Computed values

HSE12s+SOC gives CaIrGaSn in Cmc21 (at 1.5 GPa) a theoretical band-gap energy of 0.00 eV.
PET-OMAD-S (machine-learned potential) predicts that Ta5Nb2 in I4/mmm, #139 has a frequency of the lowest Γ-point optical mode (negative values denote imaginary frequencies) of 39.34 cm-1.
PET-OMat-S (machine-learned potential) predicts that Nb4MnRu in Pmmn, #59 (remark: without LO-TO splitting) has a maximum zone-center phonon frequency (no LO-TO splitting) of 273 cm-1.
DFT-LDA gives cesium-I a volume of 75.7 Å^3/atom. In the lab, it shows a volume of 110.45 Å³/atom (5 K, diffraction).